When manganese (Mn) [No. 229] is calculated with DFT (PBE), the density of states within about 0.2 eV of the Fermi level is 2.035 states/eV per atom, the mean Fermi velocity is 2.639 10⁵ m/s and the largest spin moment on one atom is 0.807 μB. Measurements on Mn (I-43m) find an ordered moment of 0.2 μB (for Mn). When Au2In [P63/mmc] is calculated with DFT (PBEsol), the density of states within about 0.2 eV of the Fermi level is 0.284 states/eV per atom. We ran DFT (PBEsol) on WHfO5 [No. 38] (remark: doubtful) and found that its density of states within about 0.2 eV of the Fermi level is 0.090 states/eV per atom. We ran DFT (PBE) on PbRu2SrO6 [No. 123] (at 2 GPa) and found that its density of states within about 0.2 eV of the Fermi level is 0.965 states/eV per atom. We ran PBE+D3(BJ) on CuSnO2 [P4mm] (+1.5% uniaxial strain along [001]) and found that its density of states within about 0.2 eV of the Fermi level is 0.452 states/eV per atom, its mean Fermi velocity is 3.230 10⁵ m/s and its uniaxial stress, positive in tension is 0.146 GPa. When CSn2 [Imma] is calculated with DFT (PBEsol) (remark: doubtful), the density of states within about 0.2 eV of the Fermi level is 0.402 states/eV per atom. When MoW [No. 65] (-2% (100) biaxial strain) is calculated with DFT (PBE), the density of states within about 0.2 eV of the Fermi level is 0.530 states/eV per atom, the energy relative to the unstrained cell is 23.04 meV/atom and the mean in-plane stress, positive in tension is -11.67 GPa. When NbMoSeTe3 [No. 156] is calculated with rev-vdW-DF2, the density of states within about 0.2 eV of the Fermi level is 0.629 states/eV per atom. When NiAs-type molybdenum mononitride is calculated with optB86b-vdW, the density of states within about 0.2 eV of the Fermi level is 0.479 states/eV per atom and the mean Fermi velocity is 6.811 10⁵ m/s. When Ir2Ba2N3F3 [No. 42] is calculated with DFT-LDA, the density of states within about 0.2 eV of the Fermi level is 0.386 states/eV per atom. When B2 MnNi (shear strain of +3% between the [001] and [110] directions) is calculated with DFT-LDA, the density of states within about 0.2 eV of the Fermi level is 1.093 states/eV per atom, the spin polarisation near the Fermi level is -32.20 %, the largest spin moment on one atom is 3.203 μB, the energy relative to the unstrained cell is 3.899 meV/atom and the shear stress is 3.614 GPa. We ran WC on collapsed tetragonal Ca122 and found that its density of states within about 0.2 eV of the Fermi level is 0.486 states/eV per atom. When VWS4 [No. 187] is calculated with LDA (VWN), the density of states within about 0.2 eV of the Fermi level is 0.504 states/eV per atom and the largest spin moment on one atom is 0.000 μB. We ran DFT (PBE) on PdCo2 [No. 71] (+1.5% (001) biaxial strain) and found that its density of states within about 0.2 eV of the Fermi level is 1.145 states/eV per atom, its mean Fermi velocity is 2.846 10⁵ m/s, its spin polarisation near the Fermi level is -76.57 % and its largest spin moment on one atom is 1.787 μB. When ReMoTe4 [No. 187] (at 3 GPa) is calculated with PBE+D3(BJ), the density of states within about 0.2 eV of the Fermi level is 0.579 states/eV per atom. We ran DFT (PBEsol) on α-tungsten diphosphide and found that its density of states within about 0.2 eV of the Fermi level is 0.287 states/eV per atom. We ran DFT (PBEsol) on FeAg3 [Pm-3m] (remark: not the ground state) and found that its density of states within about 0.2 eV of the Fermi level is 1.630 states/eV per atom, its mean Fermi velocity is 2.097 10⁵ m/s, its spin polarisation near the Fermi level is -79.27 % and its largest spin moment on one atom is 2.975 μB. When NiCoRuNb [No. 47] is calculated with DFT (r2SCAN), the density of states within about 0.2 eV of the Fermi level is 0.559 states/eV per atom, the mean Fermi velocity is 4.253 10⁵ m/s, the spin polarisation near the Fermi level is -51.29 % and the largest spin moment on one atom is 1.454 μB. We ran DFT (PBEsol) on GaInPSb [No. 160] and found that its density of states within about 0.2 eV of the Fermi level is 0.152 states/eV per atom and its mean Fermi velocity is 3.608 10⁵ m/s. We ran LAK on TiHfSi2 [No. 65] and found that its density of states within about 0.2 eV of the Fermi level is 0.469 states/eV per atom. We ran DFT (PBEsol) on gamma-Nb4N3 (+2% (001) biaxial strain) and found that its density of states within about 0.2 eV of the Fermi level is 0.415 states/eV per atom, its energy relative to the unstrained cell is 19.32 meV/atom and its mean in-plane stress, positive in tension is 12.77 GPa. When NbCrCN [No. 160] is calculated with vdW-DF (remark: doubtful), the density of states within about 0.2 eV of the Fermi level is 0.245 states/eV per atom and the spin polarisation near the Fermi level is -63.98 %. We ran DFT (PBE) on ZrSi2 [Cmcm] and found that its density of states within about 0.2 eV of the Fermi level is 0.239 states/eV per atom, its Drude plasma energy (mean over directions) is 3.593 eV and its resistivity times mean free path, ρλ (mean over directions) is 24.41 10⁻¹⁶ Ω m². When PdFe2 [Fmmm] is calculated with DFT (r2SCAN), the density of states within about 0.2 eV of the Fermi level is 0.830 states/eV per atom, the mean Fermi velocity is 3.473 10⁵ m/s, the spin polarisation near the Fermi level is -67.40 % and the largest spin moment on one atom is 3.066 μB. We ran rSCAN on SrBaSi4 [No. 10] (+1.5% (010) biaxial strain) and found that its density of states within about 0.2 eV of the Fermi level is 0.223 states/eV per atom. When gallium antimonide (GaSb) [No. 123] is calculated with DFT-LDA, the density of states within about 0.2 eV of the Fermi level is 0.462 states/eV per atom. When cubic tantalum carbide (-3% (001) biaxial strain) is calculated with DFT-LDA, the density of states within about 0.2 eV of the Fermi level is 0.289 states/eV per atom, the mean Fermi velocity is 10.12 10⁵ m/s, the energy relative to the unstrained cell is 65.48 meV/atom and the mean in-plane stress, positive in tension is -33.50 GPa. When CdAg2Li [No. 225] is calculated with DFT (PBE), the density of states within about 0.2 eV of the Fermi level is 0.317 states/eV per atom, the mean Fermi velocity is 11.41 10⁵ m/s, the shear modulus (Hill average) is 10.30 GPa, the Young's modulus (Hill average) is 29.22 GPa, the elastic constant C11 is 60.60 GPa and the elastic constant C12 is 59.51 GPa. When PdO [Fm-3m] is calculated with DFT (PBE), the density of states within about 0.2 eV of the Fermi level is 0.662 states/eV per atom and the mean Fermi velocity is 6.290 10⁵ m/s. We ran PW91 on EuRh2As2 [I4/mmm] (remark: doubtful) and found that its density of states within about 0.2 eV of the Fermi level is 0.878 states/eV per atom and its spin polarisation near the Fermi level is 27.71 %. When lithium nickel oxide (LiNiO2) [No. 12] (+4.5% (100) biaxial strain, out-of-plane dimension fixed) is calculated with DFT (PBE), the density of states within about 0.2 eV of the Fermi level is 0.406 states/eV per atom, the mean Fermi velocity is 1.554 10⁵ m/s, the spin polarisation near the Fermi level is 99.87 % and the largest spin moment on one atom is 0.749 μB. We ran DFT (PBE) on Ni2CoSi6 [No. 71] (-1.5% (001) biaxial strain) and found that its density of states within about 0.2 eV of the Fermi level is 0.140 states/eV per atom.